Simulation summary

formula & space group & case & functional & result & experiment \\
\hline
Li$_4$Ti$_3$O$_7$ & R3, No. 146 & no spin & r2SCAN+U & density 3.84 g/cm^3; total density of states (TDOS) at E$_F$ 0.435 per eV per atom & - \\
Co$_3$O(SeO$_4$)(OH)$_4$ & P1, No. 1 & - & r2SCAN+U & density 4.18 g/cm^3 & - \\
AsSeI & C2/m & - & r2SCAN+rVV10 & volume per atom 29.1 Å^3/atom & AsSeI (P21/c): volume 30.09 Å³/atom (diffraction) \\
YTeI & Pmmn, No. 59 & - & HSE06 hybrid DFT & calculated min. direct gap 2.09 eV & - \\
Lu$_2$ZrO$_3$F$_4$ & C2, No. 5 & gap: HSE06, wavelength: 589, thickness: 500 & an independent-particle absorption spectrum (r2SCAN, shifted to HSE06's gap) & calculated energy of the absorption threshold above the fundamental gap 0.14 eV; spread of the absorption onset energy E$_{onset}$ between polarisations 0.30 eV; α(589 nm) 0.00 per μm; theoretical maximum solar cell efficiency for a film 500 nm thick 0.0 %; real part of the complex refractive index at 589 nm 1.85; refractive-index anisotropy at 589 nm 0.062 & - \\
Lu$_2$NiGa$_3$ & Cm, No. 8 & - & r2SCAN meta-GGA & density 9.54 g/cm^3; formation energy ΔE$_{cp}$ relative to the most competing phases 30 meV/atom; cohesive energy 4.31 eV/atom; total density of states (TDOS) at E$_F$ 0.36 per eV per atom & - \\
beta-PtI2 & P21/c & no spin & r2SCAN+rVV10 & calculated min. direct gap 1.32 eV & - \\
Li$_3$Hg & Pm$\bar{3}$m, No. 221 & - & r2SCAN meta-GGA & net magnetization 0.00 Bohr magnetons per atom & - \\
ilmenite sodium bismuthate & R$\bar{3}$, No. 148 & - & G0W0 with the Bethe-Salpeter equation (from r2SCAN) & lowest direct exciton energy (G0W0+BSE) 2.72 eV; calculated excitonic binding energy entering the optical bandgap 0.46 eV & - \\
KClO$_4$ (potassium perchlorate) & Fmm2, No. 42 & - & DFT (PBE) & ΔH$_f$ -0.63 eV/atom & KClO4 (Pnma): formation enthalpy -432.75 kJ/mol (298 K) \\
BaBe$_2$N$_2$ & Pmc2$_1$, No. 26 & - & r2SCAN+rVV10 & net magnetization 0.00 Bohr magnetons per atom & - \\
Se (selenium) & R$\bar{3}$m, No. 166 & - & DFT (PBE) & ΔH$_f$ 0.17 eV/atom & Se (amorphous, vitreous): formation enthalpy 0.0518 eV/atom (298 K) \\